First-principles data

[HSE06 hybrid DFT] orthorhombic YAgZrS₄ (Imma), neutral S vacancy (next to 1 Ag, 1 Y and 2 Zr), pure-element reservoirs, 28-atom supercell (remark: doubtful: it includes the strain energy of another functional's geometry): defect formation enthalpy ΔH_f = 3.55 eV
[BEEF-vdW] Y6AuAg5 (P2/m): mean density of states in a window of roughly ±0.4 eV centred on E_F = 0.857 states/eV per atom
[SCAN+rVV10] triclinic Sb₆S₂Te₇ (P-1), neutral Te vacancy (site 2 of 4), pure-element reservoirs, 30-atom supercell (remark: doubtful: it includes the strain energy of another functional's geometry): defect formation enthalpy ΔH_f = 1.38 eV
[r2SCAN meta-GGA] Cu3Au-type MgPt₃, neutral Pt vacancy, 32-atom simulation cell: average outward relaxation of the first-neighbor shell around the defect = -0.043 Å, maximum host-atom displacement = 0.100 Å
[r2SCAN meta-GGA] monoclinic Y₂Al₃Si₂ (C2/m): atomic volume = 19.0 Å^3/atom [experiment: volume = 19.11 Å³/atom (293 K, diffraction)]
[DFT (PBEsol)] tetragonal ZrSnSiGeO₈ (I-4m2): static dielectric constant = 12.2
[HSE06 hybrid DFT] tetragonal Cs₂SeF₄Cl₂ (101) surface (I4/m), thickness t = 17.4 Å: CBM depth below vacuum = 2.68 eV
[HSE06 hybrid DFT] KGeF3, (100) film, about 14 Å thick (on the ordered crystal's own axes), with Na for the outermost K: computed minimum direct energy gap = 4.408 eV
[PBEsol+DMFT] monoclinic NiAuTe₄ (P2/m): largest screened d-shell local moment in the paramagnetic phase = 0.149 μ_B, maximum equal-time d-shell moment = 1.029 μ_B
[GAM] monoclinic Ca₂Mn₃ReO₁₆ (Cm): conduction-band effective mass = 2.33 m0
[DFT (PBEsol)] tetragonal NdGa₆ (P4/nbm), Lu substituting for Nd, 1 out of 4: mean density of states in a window of roughly ±0.4 eV centred on E_F = 0.857 states/eV per atom, spin polarization P close to the Fermi level = 69.90 %, M_tot per cell = 10.27 μ_B, maximum spin magnetic moment on a single atom = 3.268 μ_B
[DFT (PBEsol)] hexagonal ordered Mg₀.₆₂₅Zn₀.₃₇₅ (P6₃/mcm), Ni substituting for Zn, 1 out of 12: mean density of states in a window of roughly ±0.4 eV centred on E_F = 0.341 states/eV per atom
[DFT-LDA] orthorhombic LiIrSn₄ (Fmmm), Ag substituting for Li, 1 out of 4: mean density of states in a window of roughly ±0.4 eV centred on E_F = 0.265 states/eV per atom
[HSEsol] cubic Mg₂ZrRh (F-43m): mean density of states in a window of roughly ±0.4 eV centred on E_F = 0.754 states/eV per atom
[r2SCAN+D3(BJ)] orthorhombic TaMoTe₄ (Pmn2₁), ultrathin sheet, 2-layer: avg. NN distance r_NN = 2.760 Å, vertical height h between the lowest and highest atoms = 10.97 Å, average layer spacing d_avg = 6.821 Å
[r2SCAN+rVV10+SOC] triclinic GeSiC (P1), neutral Si on the C site (site 4 of 4), 48-atom simulation cell: mean density of states in a window of roughly ±0.4 eV centred on E_F = 0.136 states/eV per atom
[AM05] monoclinic MnAl₅ (P2₁/m): mean density of states in a window of roughly ±0.4 eV centred on E_F = 0.598 states/eV per atom
[r2SCAN+D3(BJ)-ATM] WMo3ReS10 (Cm), sheet, 1 layer: mean density of states in a window of roughly ±0.2 eV centred on E_F = 0.241 states/eV per atom
[PET-OMat-S (machine-learned potential)] Ru2Rh2Co3 (R3m): bulk modulus K = 198 GPa
[r2SCAN meta-GGA] orthorhombic ordered KLi₂As₀.₅Sb₀.₅ (Pmm2), Ba substituting for K (site 2 of 2), 1 out of 8 (remark: doubtful): cell length b = 6.677 Å, lattice parameter c = 6.641 Å
[r2SCAN meta-GGA] rhombohedral CuHfNS (11-20) surface (R-3m), thickness t = 3.6 Å: ionisation energy = 5.27 eV
[HSE06 hybrid DFT] rhombohedral In₄GaAl₂As₇ (R3m), neutral As on the In site (site 2 of 4), 42-atom simulation cell: computed largest spacing between adjacent energy levels near the Fermi level = 0.465 eV, computed energy gap between occupied and unoccupied states = 0.465 eV, M_tot per cell = 0.000 μ_B, maximum spin magnetic moment on a single atom = 0.000 μ_B
[vdW-DF3-opt1] rhombohedral CsIBr₂ (R-3m): bulk modulus K = 14 GPa
[r2SCAN+rVV10] NaCoF3 (Pnma), (100) surface, 11.2 Å film (remark: not the ground state): CBM depth below vacuum = 3.70 eV